NbNiPt (Imm2); PET-OMat-S (machine-learned potential); lowest zone-center optical phonon frequency (negative if imaginary): 129.5 cm-1
GeTa2C2Sn (P3m1); PET-MAD-S 1.6 (machine-learned potential); lowest zone-center optical phonon frequency (negative if imaginary): 59.50 cm-1
ThSb2 (thorium diantimonide) (P4/nmm), -0.75% (110) biaxial strain; PET-OMat-S (machine-learned potential); lowest zone-center optical phonon frequency (negative if imaginary): 46.08 cm-1
SrTiO3 (strontium titanate) (Amm2), uniaxial [100] strain of +1.6%, laterally clamped; PBEsol; lowest zone-center optical phonon frequency (negative if imaginary): -146.6 cm-1; orientationally averaged electronic relative permittivity ε_r,∞: 6.248; static refractive index n(0) averaged over directions: 2.500; vs measured: unstrained SrTiO3 (cubic perovskite, Pm-3m): electronic permittivity = 5.1 (single crystal, ellipsometry), refractive index = 2.38 (single crystal, n0)